Simulation summary

compound; symmetry; case; theory; DOS within ~0.2 eV of EF [states/eV per atom]; spin polarization ratio near the Fermi energy [%]; maximum local spin moment [μ_B]; observed
TiYO₃; P3m1; at 5 GPa; LDA; 0.469; 73.86; 0.941; TiYO3 (Pnma) at ambient pressure: ordered moment = 0.753 μB (for Ti, 2 K, neutron powder diffraction)